1. MgZrRuRh (space group P4/nmm, No. 129): PET-MAD-S 1.6 (machine-learned potential) V/N 16.1 A^3/atom
2. HfNbS4 (space group P-3m1), +2.4% uniaxial strain along [1-100]: SCAN mean density of states in a window of roughly ±0.4 eV centred on EF 0.361 states/eV per atom
3. Se (elemental selenium) (space group C222_1, No. 20), uniaxial [010] strain of -2%: HSE12 effective mass of electrons 0.72 m₀
4. BaBiSeS (space group R3m, No. 160): DFT (PBEsol) mean density of states in a window of roughly ±0.2 eV centred on EF 0.463 states/eV per atom, Fermi velocity averaged over the Fermi surface 4.448 10⁵ m/s
5. Cs2I3BrF2 (space group I4mm): N12 C33 36.54 GPa, C44 0.35 GPa, Poisson's ratio (Voigt–Reuss–Hill average) 0.380
6. SrBrCl (space group Cmmm, No. 65): rev-vdW-DF2 calculated smallest valence-to-conduction band gap at the same k-point 4.587 eV
7. GeS2 (germanium disulphide) (space group P4_2/nmc, No. 137), uniaxial [001] strain of +1%: rVV10 V/N 22.9 A^3/atom; vs measured: unstrained GeS2 (I-42d): volume = 22.88 Å³/atom (diffraction)
8. CuNiSn (space group P-62m, No. 189): hybrid DFT (HSE06) calculated energy gap 0.00 eV
9. Bi2CuAgO4 (space group P-6m2, No. 187): DFT (r2SCAN) V/N 17.8 A^3/atom
10. Zr7AlN2 (space group Fm-3m, No. 225): hybrid DFT (HSE06) formation energy from the elements -0.85 eV per atom
11. Mn5Co6Ga (space group Cmmm, No. 65): MACE-MPA-0 (machine-learned potential) formation energy from the elements -0.12 eV per atom
12. ordered Cu2Zn0.5Cd0.5SiS2Se2 (space group P1, No. 1), uniaxial [010] strain of +1%: MACE-MPA-0 (machine-learned potential) elastic strain energy 0.417 meV per atom, σ_uniaxial (tensile > 0) 0.650 GPa
13. ScHf2As (space group Cmcm, No. 63): MACE-MPA-0 (machine-learned potential) V/N 20.5 A^3/atom
14. Hf3VS4Se4 (space group P-3m1, No. 164): PBEsol+SOC mean density of states in a window of roughly ±0.4 eV centred on EF 0.293 states/eV per atom, largest atomic spin magnetic moment 1.208 μB, maximum absolute local orbital moment 0.014 μB
15. AgCuBi (space group I4/mmm), on the lattice of AgCuSn: MS-PBEl mean density of states in a window of roughly ±0.2 eV centred on EF 0.385 states/eV per atom
16. Ti3Pt3GeSi2 (space group Imm2, No. 44): DFT (PBEsol) V/N 16.8 A^3/atom